Within DFT (PBEsol), ordered Cd$_{0.8}$Hg$_{0.2}$S$_{0.8}$Se$_{0.2}$ [R3m] is found to have a cell volume per atom of 25.5 Å3/atom.
Within r2SCAN meta-GGA, the vanadium hafnium niobium carbide VHfNbC$_{3}$ [P3m1] is found to have a cell volume per atom of 10.9 Å3/atom.
CsReCl6 [R-3] was studied in DFT (PBEsol), where its cell volume per atom equals 27.6 Å3/atom.
Within SevenNet-l3i5 (machine-learned potential), ordered ZnSe$_{0.25}$S$_{0.5}$Te$_{0.25}$ [I-4] is found to have a cell volume per atom of 23.2 Å3/atom.
L21 Co$_{2}$GaMn was studied in DFT (PBEsol), where its cell volume per atom equals 11.3 Å3/atom.
Within GFN1-xTB (tight binding), PbBi2Te4 [C2/m] is found to have a cell volume per atom of 30.3 Å3/atom.
Within HSE06 hybrid DFT, Mo2AsP [Pmc21] is found to have a cell volume per atom of 15.0 Å3/atom.
Cu$_{3}$NiSeTe$_{3}$ [R3m] was studied in MACE-MPA-0 (machine-learned potential), where its cell volume per atom equals 24.4 Å3/atom.
Within PET-MAD-S 1.6+D3(BJ) (machine-learned potential), HBiSe2O6 [Cc] is found to have a cell volume per atom of 14.6 Å3/atom.
Within r2SCAN meta-GGA, the hafnium silver germanide HfAgGe$_{2}$ [P4/nmm] is found to have a cell volume per atom of 17.7 Å3/atom.
Within MACE-MPA-0+D3(BJ) (machine-learned potential), ordered HfSn$_{0.5}$Ge$_{0.5}$O$_{4}$ [I-4m2] is found to have a cell volume per atom of 12.5 Å3/atom.
Within SG4, ordered Zr$_{0.25}$Ti$_{0.75}$V$_{2}$N [I4mm] is found to have a cell volume per atom of 11.8 Å3/atom.
Within PET-OMat-S (machine-learned potential), CoCuF$_{8}$FeSr [Cmm2] is found to have a cell volume per atom of 14.2 Å3/atom.
intermetallic NbSn$_{2}$ [I4/mcm] was studied in DFT (PBEsol), where its cell volume per atom equals 21.9 Å3/atom. In experiments on NbSn2 (Fddd), the volume is 22.19 Å³/atom (diffraction).
Within DFT (PBEsol), Au2Cu [I4/mmm] is found to have a cell volume per atom of 15.2 Å3/atom.
Within SevenNet-0 (machine-learned potential), B20 CoGe [P2$_{1}$3] is found to have a cell volume per atom of 12.6 Å3/atom.
intermetallic Mo$_{2}$V$_{3}$Co [R-3m] was studied in DFT (PBEsol), where its cell volume per atom equals 13.2 Å3/atom.
Within DFT (PBEsol), ScBiGa4Al2N8 [Pm] is found to have a cell volume per atom of 12.4 Å3/atom.
MnFe2ZnN [P4/mmm] was studied in r2SCAN meta-GGA, where its cell volume per atom equals 11.4 Å3/atom.
Within DFT (PBEsol), the titanium iron nitride Ti$_{3}$FeN [Cmcm] is found to have a cell volume per atom of 12.3 Å3/atom.
ordered In$_{0.2}$Ga$_{0.8}$P$_{0.8}$Sb$_{0.2}$ [Imm2] was studied in DFT (PBEsol), where its cell volume per atom equals 22.5 Å3/atom.
intermetallic Ni$_{2}$AgSn$_{4}$ [R-3m] was studied in DFT (PBEsol), where its cell volume per atom equals 19.5 Å3/atom.
Within DFT (PBEsol), intermetallic ScAuZnIn [F-43m] is found to have a cell volume per atom of 18.1 Å3/atom.
Within HSEsol, BaLaAs [Fmmm] is found to have a cell volume per atom of 32.4 Å3/atom.